trigonal PdO₂ (P3̄m1) by HSE06+D3 (remark: without LO-TO splitting) -> ω_max(Γ) 625 cm-1
monoclinic Cu₂NiSiO₄ (P2/m) by r2SCAN meta-GGA -> enthalpy of formation -1.55 eV atom⁻¹
trigonal YbMg₂Sb₂ (P3̄m1) by GGA-PBEsol -> mean atomic volume 27.1 Å³ per atom; vs lab value: volume 28.24 Å³/atom (diffraction)
hexagonal SrPdCd₄ (P6̄m2) by vdW-DF-cx -> mean atomic volume 22.9 Å³ per atom
CsKScBiTe4 (P2/m) by HSE06 hybrid DFT -> mean atomic volume 36.8 Å³ per atom
orthorhombic CdP₂, (001) biaxial strain, ε = +2.4% by GGA-PBEsol -> min. optical phonon freq. at Γ (imag. as negative) 55.85 cm-1
rhombohedral LuInSe₂ (R3m) by GGA-PBEsol -> VRH shear modulus G 23.75 GPa, Young's modulus E in the Hill approximation 60.23 GPa, elastic constant C11 71.01 GPa, elastic constant C12 23.87 GPa, elastic constant C13 27.88 GPa
cubic AlVO₄ (F4̄3m) by r2SCAN meta-GGA (remark: doubtful) -> direction-averaged hole mass mh (harmonic mean) 1.804 mₑ
tetragonal HfAu₂ (I4/mmm) by GGA-PBEsol -> mean atomic volume 18.0 Å³ per atom
rhombohedral KAg₂YCl₆ (R3̄) by LDA (VWN) -> calculated energy band gap 2.90 eV
β-NiMn, +4.5% strain applied along the [001] axis by HSE06 hybrid DFT -> min. optical phonon freq. at Γ (imag. as negative) 246.8 cm-1
LaAuGa2 (R-3m), +3% biaxial strain in the (0001) plane by WC -> electronic density of states near the Fermi level (within about 0.2 eV) 0.467 states/eV per atom, mean magnitude of the group velocity on the Fermi surface 5.415 10⁵ m/s
alpha-CO (P2₁3), under an applied pressure of 1.5 GPa by r²SCAN+D3(BJ) -> min. optical phonon freq. at Γ (imag. as negative) 65.80 cm-1
orthorhombic Ca₂ThS₄ (Cmmm) by r²SCAN+D3(BJ)-ATM -> calculated minimum vertical band gap 2.977 eV
tetragonal Hf₄Ru (I4/m), under an applied pressure of 6 GPa by HSE06 hybrid DFT -> calculated energy band gap 0.00 eV
monoclinic Cu₂AuAg₆Sn₃ (C2/m) by SOGGA (remark: doubtful: the cell and its end members may not have kept one structure) -> enthalpy of mixing ΔH_mix from the P4/mmm end members AuAg₂Sn and CuAg₂Sn 5.729 meV per atom